Within r²SCAN+rVV10, Ta9W [Cmmm] is found to have a bulk modulus of 218 GPa.
La2Tm3Ru2 [P-1] was studied in PBEsol, where its density equals 9.19 g/cm³ and its states at Fermi level equals 0.88 per eV per atom.
Within r²SCAN, Ni5Pt3 [Cmmm] is found to have a largest atomic moment of 0.94 μB, a magnetisation of 0.63 T, a size of the spin polarisation at Fermi level of 71 % and a lead of parallel spins over the best other order of 39 meV per magnetic atom.
Within r²SCAN+D4, Ga2CrTe3 [R3m] is found to have a density of 5.91 g/cm³, an energy above competing phases of 172 meV/atom and a states at Fermi level of 0.45 per eV per atom.
FePtP6 [P2/c] was studied in HSE06, where its theoretical least direct gap equals 0.61 eV.
Within r²SCAN, CaCuGe3 [Pm-3n] is found to have a theoretical band gap of 0.0 eV.
Within r²SCAN, the (102) face of chalcopyrite BeSiN2 is found to have a surface energy of 2.9 J/m2.
PaHfC2 [R-3m] was studied in r²SCAN, where its net magnetic moment equals 0.0 μB/atom.
Within HSE06, Mn6SnO8 [Fm-3m] is found to have a theoretical band gap of 2.9 eV.
The (100) surface of W35C36 [Cm] was studied in r²SCAN, where its surface energy equals 3.4 J/m2.
Within HSE06, Si39P2Se40S39 [P1] is found to have a theoretical band gap of 1.2 eV.
In the lab, Ba3GeO (Pnma) shows a band gap of 0.58 eV (orthorhombic inverse perovskite, ceramic, 300 K, diffuse reflectance). Within GW (G0W0@r²SCAN), orthorhombic antiperovskite Ba3GeO (start: r²SCAN) is found to have a theoretical band gap of 0.8 eV.
Within r²SCAN+rVV10, V3F14 [I4/m] is found to have a volume of 14 Å³/atom.
SnGe4O9 [C2] was studied in HSE06, where its theoretical least direct gap equals 4.79 eV and its theoretical band gap with spin-orbit coupling equals 4.63 eV.
Within r²SCAN+rVV10, ordered Sn0.25Ge0.75As [P-6m2] is found to have a density of 5.18 g/cm³, a cohesive energy of 3.50 eV/atom and a states at Fermi level of 0.04 per eV per atom.
Within r²SCAN, CoPt2 [P63/mmc] is found to have a density of 17.46 g/cm³, an energy above competing phases of 70 meV/atom, a cohesive energy of 5.45 eV/atom and a states at Fermi level of 0.79 per eV per atom.
Experimentally, UB2 (P6/mmm) has a bulk modulus of 216 GPa. Within r²SCAN, UB2 [P6/mmm] is found to have a bulk modulus of 205 GPa.
Within r²SCAN, the (001) face of (NH4)6Tl3Mg8RuF27 [P1] is found to have a surface energy of 0.7 J/m2.
Within r²SCAN, the (20-3) face of Sc3TeS [P21/m] is found to have a surface energy of 0.9 J/m2.
MgBe2Te3 [Cmc21] was studied in r²SCAN+rVV10, where its energy above competing phases equals 34 meV/atom.
Within r²SCAN, PaTi30C31 [R-3] is found to have a shear modulus of 182 GPa and a Young's modulus of 442 GPa.
Within the study of a defect in HSE06 (with r²SCAN's lattice and size correction), a Te vacancy (VTe) in Rb2ZnSiTe4 [I-42m] is found to have a defect's donor level by HSE06, below the conduction-band bottom of 1.07 eV and a distance of the anion vacancy's deepest level from a band edge, by HSE06 of 0.89 eV.
Within r²SCAN, the (11-20) face of ScMg2Rh3 [P-3m1] is found to have a surface energy of 1.8 J/m2.
The (211) surface of Fe3Te4 [Fd-3m] was studied in r²SCAN, where its work function equals 5.0 eV.
Within r²SCAN, the (103) surface of Ga2Ir3Se4 [P21/c] is found to have a surface energy of 1.1 J/m2.
Experimentally, SnO (P4/nmm) has a band gap of 0.7 eV (indirect, approximate). α-SnO was studied in HSE06+D3, where its theoretical band gap equals 0.0 eV.
A P dopant on a S site (PS) in LiCd2Zn2AlS6 [P1] was studied in the study of a defect (r²SCAN+rVV10, against HSE06's band edges, with one trapped carrier's self-interaction removed), where its defect's formation energy in mid-gap, under the growth that favours it equals 0.88 eV.
Rb2BaAu4 [Immm] was studied in r²SCAN, where its formation energy equals -0.5 eV/atom.
Within r²SCAN, Ba3ScPt2Zn2O3 [P4/mmm] is found to have a net magnetic moment of 0.0 μB/atom.
Within r²SCAN, Hf3Au2N2 [P3m1] is found to have a volume of 15 Å³/atom.
Within r²SCAN, for its lowest face, PbO2 [P-1] is found to have a surface energy of 0.25 J/m².
In the lab, Bi2S3 (Pnma) shows a band gap of 1.3 eV (direct). Bi2S3 [Pnma] was studied in HSE06+D3, where its theoretical band gap equals 1.9 eV.